DFT results

Ni3Si2 in Pnma / PBEsol / ρ_calc: 6.73 g cm⁻³ / formation energy ΔEcp relative to the most competing phases: 44 meV per atom / density of states at the Fermi energy: 0.54 per eV per atom; vs experiment: Ni3Si2 (orthorhombic, Cmc21): density 6.75 g/cm³
actinium(III) oxide in Ia-3 / HSE06 / volume: 20 Å³/atom; vs experiment: Ac2O3 (P-3m1): volume 18.16 Å³/atom (diffraction)
Sn3Hf8ScB12 in P-3m1 / r²SCAN / calculated band-gap energy: 0.0 eV
HgIn2Se3S in R-3m / r2SCAN+rVV10 / ρ_calc: 6.48 g cm⁻³ / formation energy ΔEcp relative to the most competing phases: 10 meV per atom / cohesive energy of the solid: 3.04 eV/atom